Simulation summary

Calculations on Mg3Al2SnO8 (Cm) with DFT (r2SCAN) yield a formation energy from the elements of -2.83 eV/atom.
Calculations on SrCaRu2O6 (P4/mmm) with DFT (PBE) yield a formation energy from the elements of -1.74 eV/atom.
With MACE-MPA-0 (machine-learned potential), we obtain for Nb2W3C2N3 (P-6m2) a formation energy from the elements of -0.33 eV/atom.
Calculations on ScInGa2S6 (P-3m1) with revTPSS (remark: doubtful: it includes the strain energy of another functional's geometry) yield a formation energy from the elements of -0.84 eV/atom.
With DFT (PBE), we obtain for lithium indate (P63/mmc) a formation energy from the elements of -1.62 eV/atom.
With MACE-MPA-0 (machine-learned potential), we obtain for PbInO3 (Pm-3m) a formation energy from the elements of -1.08 eV/atom.
Calculations on GeBiSbS4 (I-4m2) with SevenNet-l3i5 (machine-learned potential) yield a formation energy from the elements of -0.18 eV/atom.
Calculations on ordered GeS0.5Se0.5 (R-3m) with MACE-MPA-0 (machine-learned potential) yield a formation energy from the elements of -0.20 eV/atom.
Calculations on Mg2Mn3AlSe8 (R-3m) with DFT (PBE) (remark: doubtful: it includes the strain energy of another functional's geometry) yield a formation energy from the elements of -0.74 eV/atom.
Calculations on AuHg3 (P63/mmc) with DFT-LDA (remark: doubtful: it includes the strain energy of another functional's geometry) yield a formation energy from the elements of 0.04 eV/atom.
Calculations on Li3CaMnN3 (R-3) with DFT (PBE) yield a formation energy from the elements of -0.71 eV/atom.
With rSCAN, we obtain for CdPb2Te3 (P-3m1) (remark: doubtful: it includes the strain energy of another functional's geometry) a formation energy from the elements of -0.46 eV/atom.
With DFT (r2SCAN), we obtain for BaSrPb2O6 (P4mm) a formation energy from the elements of -1.89 eV/atom.
With DFT (PBEsol), we obtain for Ga2AlN3 (Cm) a formation energy from the elements of -0.91 eV/atom.
With SCAN, we obtain for TiMoC (R3m) a formation energy from the elements of -0.46 eV/atom.
Calculations on PtPd2NiSi4 (Pm) with DFT (PBE) yield a formation energy from the elements of -0.55 eV/atom.
With MACE-MPA-0 (machine-learned potential), we obtain for TiWAl2Ru2 (Imm2) a formation energy from the elements of -0.29 eV/atom.
Calculations on Mg2AsI (R3m) with DFT-LDA yield a formation energy from the elements of -0.70 eV/atom.
Calculations on GeSb2S4 (R-3m) with DFT-LDA (remark: doubtful: it includes the strain energy of another functional's geometry) yield a formation energy from the elements of -0.20 eV/atom.
Calculations on WAg3 (I4/mmm) with vdW-DF-cx (remark: doubtful: it includes the strain energy of another functional's geometry) yield a formation energy from the elements of 0.83 eV/atom.
With r2SCAN+rVV10, we obtain for ordered Pd2Ge0.5Si0.5 (P-6m2) a formation energy from the elements of -0.44 eV/atom.
Calculations on ordered Si0.5Ge0.5 (P63/mmc) with DFT (PBEsol) yield a formation energy from the elements of 0.28 eV/atom.
Calculations on CuAu-I ordered InGaAs2 (P-4m2) with DFT (PBEsol) yield a formation energy from the elements of -0.23 eV/atom.
With DFT (PBE), we obtain for Ti2Ru3RhAl2 (P4/mmm) a formation energy from the elements of -0.78 eV/atom.
In experiments on ZnS (F-43m), the formation enthalpy is -206.1 kJ/mol. Calculations on ZnS (P63mc) (started as P63mc (form 1)) with DFT (PBE) yield a formation energy from the elements of -0.80 eV/atom.
Experiment gives ZrO2 (P21/c) a formation enthalpy of -1100.6 kJ/mol (baddeleyite). With DFT (PBE), we obtain for m-zirconium(IV) oxide a formation energy from the elements of -3.46 eV/atom.
Calculations on Al8Te3Se3S2 (P3m1) with MACE-MPA-0+D3(BJ) (machine-learned potential) yield a formation energy from the elements of -0.54 eV/atom.
With DFT (PBE), we obtain for MoPdGe (P4/nmm) (remark: doubtful: it includes the strain energy of another functional's geometry) a formation energy from the elements of -0.06 eV/atom.
With r2SCAN+rVV10, we obtain for CsFeBr4 (P4/mmm) (remark: doubtful: it includes the strain energy of another functional's geometry) a formation energy from the elements of -1.28 eV/atom.
When NiO (Fm-3m) is measured, the formation enthalpy is -57.5 kcal/mol (298 K). With DFT-LDA, we obtain for nickelous oxide (P4/nmm) (remark: doubtful: it includes the strain energy of another functional's geometry) a formation energy from the elements of -0.66 eV/atom.
With DFT (PBEsol), we obtain for K2Hg2AsSb (P-6m2) a formation energy from the elements of -0.35 eV/atom.
With PBE+U, we obtain for Na10EuPb12 (I-43m) a formation energy from the elements of -0.19 eV/atom.